When Cd1 Mg3 S4 in P3m1 is calculated with LAK, the calculated band gap is 3.25 eV. We ran rigid-ion Morse (force field) on beta-quartz GeO2 in P6222 (at 6 GPa) and found that its volume is 16.3 Å³ per atom. Measurements on GeO2 (P42/mnm) at ambient pressure find a volume of 9.20 Å³/atom (diffraction). We ran PBEsol on As1 Ga1 In2 Sb2 in P3m1 and found that its lattice constant a is 4.414 Å, its lattice constant c is 10.84 Å, its density is 5.608 g/cm³ and its mean distance to the nearest neighbour is 2.652 Å. When Sn3S5Se in P3m1 (+1.5% biaxial strain in the (0001) plane) is calculated with PBEsol+D3(BJ), the calculated band gap is 0.81 eV. When Cu2 S3 Se1 Sn1 Zn1 in P1 (+3.6% strain along [010], no Poisson relaxation) is calculated with PBE0, the calculated band gap is 1.76 eV. When β-zirconium chloronitride (-4.5% biaxial strain parallel to (0001), zero out-of-plane strain) is calculated with rev-vdW-DF2, the electron effective mass is 0.73 electron masses. We ran LDA on Cl1 O4 Tl1 in F-43m (+2.25% equibiaxial strain in (110)) and found that its energy relative to the unstrained cell is 2.218 meV/atom and its mean in-plane stress, positive in tension is 0.898 GPa. When L11 NiCu (-2.4% uniaxial deformation along [1-100]) is calculated with TPSS, the mean Fermi velocity is 3.772 10⁵ m/s.